Simulation summary

crystal & symmetry & case & experiment & method & result \\
\hline
La$_3$Ti$_2$N$_3$O$_4$ & Immm & - & - & r2SCAN & calculated minimum direct energy gap 1.362 eV \\
FeCoB$_2$ & Pmn2$_1$ & +3% (001) biaxial strain & - & PBEsol & atomic volume 8 Å^3/atom \\
ordered Mg$_{0.375}$Zn$_{0.625}$S & Pm & -2% (100) biaxial strain & - & HSE06@PBE & calculated band gap 3.6 eV \\
cubic AlAs & - & - & volume = 22.67 Å³/atom (diffraction) & SCAN & atomic volume 23 Å^3/atom \\
LaScSi$_2$O$_7$ & C2 & - & - & HSE06 & calculated band gap 6.5 eV \\
Al4PAs3 & Pmm2 & -2.4% biaxial strain in the (001) plane & - & PBEsol & longest P bond length in the first coordination shell 2.376 angstrom; (001) out-of-plane strain 2.388 % \\
orthorhombic GeTe & - & - & GeTe (rhombohedral, low-temperature, R3m): density = 6.2 g/cm³ (experimental density) & rev-vdW-DF2 & density 6.192 g/cm³; avg. NN distance r$_{NN}$ 2.913 angstrom; unit-cell parameter a 11.96 angstrom; b-axis lattice constant 4.222 angstrom; unit-cell edge length c 4.253 angstrom; shortest interatomic distance involving Ge 2.913 angstrom \\
wurtzite GaN & P63mc & +2% uniaxial strain along [1-100] & unstrained GaN (P63mc): volume = 11.52 Å³/atom (diffraction) & GFN1-xTB (tight binding) & atomic volume 13 Å^3/atom \\
NiAl$_2$ & P$\bar{3}$m1 & -1.6% [0001] uniaxial strain & - & EAM (force field) & strain energy per atom 2.315 meV/atom; uniaxial stress (tension positive) -3.495 GPa \\
ordered In$_{0.8}$Ga$_{0.2}$P$_{0.8}$As$_{0.2}$ & Cm & -2% (001) biaxial strain & - & PBEsol & longest As bond length in the first coordination shell 2.602 angstrom; (001) out-of-plane strain 1.986 % \\
wurtzite InP & P63mc & -2% biaxial strain in the (0001) plane & InP (P63mc): band gap = 1.42 eV (nanostructure, 300 K, photoluminescence) & WC & calculated minimum direct energy gap 0.569 eV \\
ordered Na$_{0.75}$Li$_{0.25}$Mn$_2$O$_4$ & Pm & - & - & PBE+U & max. atomic spin moment m$_s$ 3.860 μ_B \\
Mo4Se5Te3 & Pm & -1.5% biaxial strain in the (001) plane & - & PBE+D3(BJ) & calculated band gap 0.6 eV \\
AgInTeSe & I2$_1$2$_1$2$_1$ & - & - & MACE-MPA-0 (machine-learned potential) & atomic volume 32 Å^3/atom \\
K2Ag2SiGeO6 & C2 & - & - & r2SCAN & ΔH$_f$ -1.7 eV per atom \\
W$_3$PtSi$_5$ & Imm2 & - & - & PBE & ΔH$_f$ -0.2 eV per atom \\